DFT results

Compound	Space group	Case	Method	Remark	V/N [A^3/atom]	expt.
CuAu-ordered Ga0.5Al0.5As	P-4m2	external pressure of 2 GPa	r²SCAN	-	22.2	-
cristobalite-type BAsO4	I-4	+1.2% biaxial strain in the (110) plane	DFT-LDA	-	10.9	unstrained BAsO4 (I-4): volume 11.26 Å³/atom (diffraction)
MgScIrCu	F-43m	-	HSE	-	16.0	-
AgY2ScC	P4/mmm	-	OFR2	-	21.2	-
KBe4As3	P4/mmm	-	GAM	-	17.7	-
TiZr2V	F-43m	-	AM05	-	18.4	-
Ag3Ga	Pm-3m	-	vdW-DF3-opt1	-	16.7	-
Hf3TiO8	P-43m	-	r²SCAN	-	10.6	-
Mg3Cu6AlGa2	C2/m	-	optPBE-vdW	-	14.6	-
Zr2VZn	P4/mmm	-	r²SCAN	-	18.3	-
Mn4HgSTe4	R3m	-	GGA-PBEsol	not the ground state	28.9	-
MnPt8	I4/mmm	-	r²SCAN	-	15.1	-